Calculated properties

- TaSiC₂ [P6₃mc]: PET-OMat-S (machine-learned potential) E_f 0.08 eV/atom
- TiO₂(B): PBE E_f -3.08 eV/atom [experiment: TiO2 (phase not stated): formation enthalpy -944.7 kJ/mol (298 K)]
- InGaAl4N6 [Cm]: PBEsol E_f -1.08 eV/atom
- Ga₅In₂P₇ [R3m]: PBE+D3(BJ) (remark: doubtful: it includes the strain energy of another functional's geometry) E_f -0.32 eV/atom
- Hg5SSe4 [R3m]: PBEsol E_f -0.19 eV/atom
- ordered In₀.₅Al₀.₅S₀.₅Te₀.₅ [C2]: PET-OMAD-S (machine-learned potential) E_f -0.35 eV/atom
- ordered Sn₀.₅Ge₀.₅Sb₂Te₄, 2D sheet: PET-OMAD-S (machine-learned potential) E_f -0.12 eV/atom
- MoPt2-type Pt₂V: PBEsol E_f -0.58 eV/atom [experiment: formation enthalpy -111.6 kJ/mol (direct synthesis calorimetry at 1473 K)]
- ReNa₂I₆, 2D sheet: PBE (remark: doubtful: it includes the strain energy of another functional's geometry) E_f -0.64 eV/atom
- SnZrS₂Se₂ [P2/m]: PBE+D3(BJ) E_f -0.92 eV/atom
- HfW3O8 [C2/m]: optB88-vdW E_f -2.49 eV/atom
- Pt₃Pd₂La [Cmmm]: PET-OMat-S (machine-learned potential) E_f -0.69 eV/atom
- BN [Fmm2], 2D sheet, 1-layer: PET-OMat-S (machine-learned potential) (remark: doubtful: it includes the strain energy of another functional's geometry) E_f -1.33 eV/atom
- V₂PAsS₆ [Cm]: PET-OMat-S (machine-learned potential) (remark: doubtful: it includes the strain energy of another functional's geometry) E_f -0.48 eV/atom
- SnInAg [P3m1]: LDA (remark: doubtful: it includes the strain energy of another functional's geometry) E_f 0.06 eV/atom
- Cs₃P₂BrCl₈ [C2/m]: PBEsol E_f -1.30 eV/atom
- Ni₃Pt₂PdGe₂Si [Pm]: PET-OMat-S (machine-learned potential) E_f -0.44 eV/atom
- CuLi₂O₂ [Immm]: MACE-MPA-0 (machine-learned potential) E_f -1.48 eV/atom [experiment: formation enthalpy -780.6 kJ/mol (powder, 298 K, HCl solution calorimetry at room temperature)]
- ScSbSe₂Te [R3m], 2D sheet, 1-layer: LDA (remark: doubtful: it includes the strain energy of another functional's geometry) E_f -0.79 eV/atom
- Cd2SnO4 [Pbam]: PBE+D3 E_f -1.53 eV/atom
- ordered ZrSSe₀.₅Te₀.₅ [Pm], 2D sheet, 1-layer: LDA (remark: doubtful: it includes the strain energy of another functional's geometry) E_f -1.35 eV/atom
- ordered Ba₀.₅Sr₀.₅O₂ [Pmn2₁]: PBEsol E_f -1.92 eV/atom
- SnPbI₆ [R3], 2D sheet, 1-layer: optB88-vdW (remark: doubtful: it includes the strain energy of another functional's geometry) E_f -0.70 eV/atom
- VZr₂N₃ [P3̄m1]: PBEsol (remark: doubtful) E_f -1.65 eV/atom
- wurtzite Si₀.₅Ge₀.₅ [P6₃mc]: PBEsol E_f 0.04 eV/atom
- Si₅C₃Ge₂ [I4̄m2]: PBEsol E_f 0.21 eV/atom
- Rb₂SBr₃I₃ [R3m]: PET-MAD-S 1.6 (machine-learned potential) E_f -0.94 eV/atom
- In₄Se₃ [Pnnm]: PET-OMat-S+D3(BJ) (machine-learned potential) E_f -0.42 eV/atom
- Sr2ZrTiO6 [I4/m]: PBE (remark: doubtful: it includes the strain energy of another functional's geometry) E_f -3.20 eV/atom
- Si₃GeSn₂ [I4̄m2]: PET-MAD-S 1.6 (machine-learned potential) E_f 0.14 eV/atom
- ZnHg₂S₂Se [P3m1]: PBE (remark: doubtful) E_f -0.31 eV/atom
- ZnSn₃O₄ [Pmm2]: PBE+D3(BJ) E_f -1.26 eV/atom